Calculated properties

At the PBE+D3(BJ) level, MoTaS$_4$ (C2/m, monoclinic) shows a theoretical electronic band gap of 0.0 eV.

According to HSE06@PBE, a 2D sheet of ordered WSe$_{0.5}$Te$_{1.5}$ (+0.75% in-plane uniaxial strain perpendicular to the shortest lattice vector) has a theoretical electronic band gap of 1.6 eV.

According to GGA-PBEsol, Ga$_6$SbBi$_5$ (Pmm2, orthorhombic) (+0.8% axial strain in the [100] direction) has a theoretical electronic band gap of 0.0 eV.

According to HSE06@PBE, Ga2AlN3 (P3m1) (-3% uniaxial strain along [11-20], other dimensions held) has a theoretical electronic band gap of 3.7 eV. When Ga2AlN3 (alloy, P63mc) is measured, the band gap is 4.09 eV (film, photoluminescence peak).

According to HSE06@PBE, GaAlN2 (P3m1) (+2% biaxial strain in the (0001) plane) has a theoretical electronic band gap of 3.4 eV.

At the PW91 level, YBa2Cu3O7 (Pmmm) (+2.25% shear strain between [010] and [100]) shows a theoretical electronic band gap of 0.0 eV.

According to B3LYP, Sc$_2$CdS$_4$ thiospinel has a theoretical electronic band gap of 2.3 eV. Measurements on Sc2CdS4 (Fd-3m) find a band gap of 2.3 eV (spinel).

According to r2SCAN+rVV10, W2MoSnS8 (P-6m2) (remark: doubtful: so small a gap may close between the k-points) has a theoretical electronic band gap of 0.1 eV.

At the GW (G0W0 from PBE) level, SrLi$_4$Se$_2$I$_2$ (P4/mmm, tetragonal) shows a theoretical electronic band gap of 3.9 eV.

At the LDA level, TaSnPt2Se8 (P2/m) shows a theoretical electronic band gap of 0.0 eV.

According to r²SCAN, ordered Sn$_{0.25}$Si$_{0.75}$ (P$\bar{4}$m2, tetragonal) has a theoretical electronic band gap of 0.4 eV.

At the PBE0@PBE level, In3GaP4 (P-43m) (-1% uniaxial strain along [110]) shows a theoretical electronic band gap of 1.9 eV. As measured, In0.75Ga0.25P (P63mc) has a band gap of 1.6 eV (nanostructure, 10 K, photoluminescence assigned to band-to-band emission).